Simulation summary

Experiment gives Ba3Al2Si2 (Immm) a = 4.204, b = 5.081, c = 19.57 Å (diffraction, on the paper's own axes). At the DFT (r2SCAN) level, Ba3Al2Si2 [Immm] shows a density of 3.925 g/cm³, a mean distance to the nearest neighbour of 2.970 Å, a lattice constant a of 4.306 Å, a lattice constant b of 5.141 Å, a lattice constant c of 19.96 Å and a mean distance from the Si site to its 2 nearest neighbours of 2.545 Å.

According to DFT (LDA), a sheet of ZrSn3S8 (uniaxially strained in-plane by -0.75%, normal to a shortest lattice vector) has an electron affinity of 6.2 eV.

According to SevenNet-0 (machine-learned potential), tetragonal lanthanum dicarbide [I4/mmm] has a lowest optical phonon at the zone centre (negative if imaginary) of 184.6 cm⁻¹.

According to revTPSS, Ba2PbTiO6 [Pmm2] (ε_[100] = -1.2%, uniaxial) has an electron effective mass of 0.27 m_e.

At the PBE0@PBE level, AlBN2 [Pmmn] (at 6 GPa) shows a calculated band gap of 5.2 eV.

According to DFT-PBE, MnMoN2 [P-6m2] (remark: not the ground state) has a formation energy of -0.3 eV/atom.

At the DFT-PBE level, SiGe7 [Pmm2] (+2.25% shear deformation between [100] and [010]) shows a lowest optical phonon at the zone centre (negative if imaginary) of 72.39 cm⁻¹.

At the TPSS level, Ga3As2P [P3m1] (constrained to the In3As2P lattice) shows a calculated band gap of 0.0 eV.

In the lab, Mn2SnS4 (Cmmm) shows a = 7.407, b = 10.475, c = 3.667 Å (single crystal, single-crystal and powder X-ray diffraction, on the paper's own axes). In the lab, unstrained Mn2SnS4 (tetragonal) shows a density of 4.15 g/cm³ (calculated from X-ray cell). At the DFT-PBEsol level, Mn2SnS4 [Cmmm] (biaxial ε∥ = -1.2%, (001) plane) shows a lattice constant a of 7.053 Å, a lattice constant b of 10.09 Å, a lattice constant c of 3.631 Å, a density of 4.589 g/cm³, a mean distance to the nearest neighbour of 2.526 Å and a shortest distance from S to its first shell of neighbours of 2.522 Å.

When unstrained HfO2 (phase not stated) is measured, the smallest direct gap is 5.9 eV. According to PBE0@PBE, anatase hafnium dioxide (biaxial ε∥ = -1%, (001) plane) has a calculated smallest direct gap of 7.361 eV.

As measured, BN (F-43m) has an electronic permittivity of 4.5. According to AM05, cubic boron nitride has a mean electronic relative permittivity of 4.623.

At the PET-MAD-S 1.6 (machine-learned potential) level, HfTi3Si8 [C222] (-3.6% biaxial strain in the (001) plane) shows a volume of 14 Å³/atom.

According to r2SCAN+SOC, a sheet of TiMoTe4 (constrained to the WMoTe4 lattice) has a calculated band gap of 0.0 eV.

At the MACE-MPA-0+D3(BJ) (machine-learned potential) level, LuAl3O6 [R3] shows a volume of 10 Å³/atom.

At the mBJ level, PbHgS2 [P3m1] shows a hole mass (harmonic mean over directions) of 0.805 m_e.

At the DFT (r2SCAN) level, NaBaHfBiO6 [P42/mmc] shows an energy relative to the F-43m order of 1.801 meV/atom.